Task: estimate the Boltzmann equation in r2SCAN+rVV10 result for monoclinic Na2InAlGe4 (Cc) (temperature: 300).
Answer: BTE-calculated mean phonon thermal conductivity κph at 300 K using the r²SCAN functional 0.98 W/m-K, 300 K lattice thermal conductivity (LTC) in the lowest-κ direction from r2SCAN Boltzmann transport calculations 0.92 W/m-K, ratio of κL in the most conductive direction to that in the least conductive at 300 K (Boltzmann transport, r²SCAN) 1.17, average relative linewidth ⟨Γ/ω⟩ at 300 K from the r2SCAN phonon Boltzmann equation 3.44 % and wave-like tunneling fraction of the lattice thermal conductivity at 300 K from the Boltzmann transport equation with r2SCAN 21.03 %

Q: What does r2SCAN meta-GGA give for cubic CdIn2S4 (Fd-3m)?
A: The formation energy from the elements is -0.81 eV per atom.

Task: estimate the HSE06 hybrid DFT result for Cu3AsS4 (Pmn21).
Answer: calculated smallest valence-to-conduction band separation at the same k-point 0.94 eV
In experiments on Cu3AsS4 (Pmn21), the smallest direct gap is 1.44 eV (optical and photocurrent spectra).

Task: estimate the r2SCAN meta-GGA result for rhombohedral Ba2Ta5Nb10O32 (R3).
Answer: volume 12.8 Å³ per atom

Task: estimate the r2SCAN meta-GGA result for tetragonal ZrNb3O (P4/nmm).
Answer: G 42 GPa and elastic modulus (E) 117 GPa

Q: What does r2SCAN+U give for TiNbO3N (Amm2)?
A: The volume is 11.2 Å³ per atom.

Task: estimate the r2SCAN+rVV10 result for Cs5SnBi2P (Pnma).
Answer: G 6 GPa and elastic modulus (E) 17 GPa

Q: What does r2SCAN meta-GGA give for orthorhombic MgHf2CoNi2Sb3 (Pnma)?
A: The net magnetization is 0.00 μB/atom.

Q: What does r2SCAN+rVV10 give for the (221) surface of Nb3Ir4In2Sb3 (P-43m) (remark: may be polar)?
A: The specific surface energy is 1.99 J/m2.

Task: estimate the HSE06 hybrid DFT result for orthorhombic PdPtS2 (Pmna).
Answer: calculated E_gap 1.26 eV

Task: estimate the PBE0 result for Ca4HfTi3Si4O20 (P-1).
Answer: εs 28.0

Task: estimate the r2SCAN meta-GGA result for orthorhombic W14O37N (Pmmm) (without spin polarization).
Answer: formation energy from the elements -2.20 eV per atom

Q: What does r2SCAN meta-GGA give for tetragonal Na2ZnTiS4 (I-4)?
A: The clamped-ion permittivity ε∞ computed with the r2SCAN functional is 4.64.

Q: What does r2SCAN meta-GGA give for orthorhombic NaCaNb2O6 (Pmn21)?
A: The optical transmission window width above the lowest-energy plasmon is 2.53 eV, the photon-energy span of the hyperbolic band is 0.00 eV, the C* value in CIELAB colour space is 20, the CIELAB lightness is 23, the CIELAB a* is -3 and the b* color value (+ yellow, − blue) is -20.

Task: estimate the r2SCAN meta-GGA result for orthorhombic Cs2SnP2 (Ibam).
Answer: volume 37.8 Å³ per atom

Q: What does optB86b-vdW give for cubic Sr2N (Fd-3m)?
A: The volume is 27.9 Å³ per atom.

Q: What does r2SCAN+U give for a (100)-oriented cubic NaNbSb2O6 surface (Pa-3)?
A: The specific surface energy is 0.65 J/m2.

Q: What does r2SCAN+rVV10 give for rhombohedral InAlSe3 (R3m)?
A: The net magnetization is 0.00 μB/atom.

Task: estimate the r2SCAN meta-GGA result for monoclinic LiZn5Sn5VN12 (Pc).
Answer: formation energy from the elements -0.23 eV per atom

Task: estimate the r2SCAN meta-GGA result for hexagonal Sc3NiAl3Ge2 (P-62m) (spin-orbit: if heavy).
Answer: ρ(300 K) for 8 nm × 8 nm wire (r2SCAN, SOC-corrected where applicable) 45.8 μΩ·cm

Q: What does DFT (PBEsol) give for TlPb2 (P-3m1)?
A: The G is 11 GPa and the elastic modulus (E) is 29 GPa.

Task: estimate the r2SCAN, with independent particles result for Sm3InS (Pnma).
Answer: k_film(365 nm) 1.68 and film n at 365 nm 2.20

Q: What does r2SCAN meta-GGA give for tetragonal BePt3S4 (P42/mmc)?
A: The mass density is 8.48 g/cm³ and the signed distance to the hull of all other phases (positive above) is 21 meV atom⁻¹.

Task: estimate the r2SCAN with the coupling to phonons result for Ti4ZnB6 (Cmmm).
Answer: r2SCAN Sommerfeld coefficient 7.16 mJ/(mol K²)

Q: What does PBE0, of the electrons alone, at long wavelengths give for tetragonal ordered Hf0.5Ti0.5O2 (I41md)?
A: The linear birefringence is 0.150 and the refractive index (RI) is 2.223.
Experimentally, Hf0.5Ti0.5O2 (orthorhombic, Pbcn) has a refractive index of 2.08 (film, at 550 nm, as deposited, XPS Hf:Ti 0.48:0.52).

Q: What does HSE06 hybrid DFT give for monoclinic Ag3CrO4 (C2)?
A: The calculated E_gap is 1.37 eV.

Task: estimate the r2SCAN meta-GGA result for monoclinic CuAl2Si2As5 (C2).
Answer: elastic modulus (E) 120 GPa

Q: What does G0W0 with spin-orbit coupling give for tetragonal ZnSnTeO6 (P42nm)?
A: The calculated E_gap is 3.18 eV.

Q: What does optB86b-vdW give for orthorhombic ordered ZnGa0.5Al1.5 (Cmcm)?
A: The mass density is 4.80 g/cm³, the signed distance to the hull of all other phases (positive above) is 40 meV atom⁻¹ and the density of states at the Fermi level is 0.34 per eV per atom.

Task: estimate the r2SCAN+rVV10 result for a (11-20)-oriented trigonal LiBiSe2 surface (P3m1).
Answer: specific surface energy 0.51 J/m2

Q: What does r2SCAN meta-GGA give for cubic Au3Al (Pm-3m)?
A: The calculated E_gap is 0.00 eV.

Task: estimate the DFT (PBEsol) result for rhombohedral Sc2B2N (R-3m).
Answer: volume 10.3 Å³ per atom